Computed values

[HSE12s] nickel monosilicide (NiSi) (space group C2/m), in the PtSi lattice: calculated Eg = 0.00 eV; vs experimental value: unstrained NiSi (Pnma): band gap = 0 eV (a metal, no gap)
[PBEsol] Pt2As (space group I4/mmm): calculated Eg = 0.00 eV
[Hartree-Fock] thiogallate-type cadmium aluminum selenide, in the MgAl2Se4 lattice: calculated Eg = 9.20 eV; vs experimental value: unstrained CdAl2Se4 (I-4): band gap = 3.07 eV (single crystal, 85 K, transmittance and reflectance)
[PBEsol] K3LuBrCl5 (space group P1), in the Rb3LuBrCl5 lattice: calculated Eg = 4.76 eV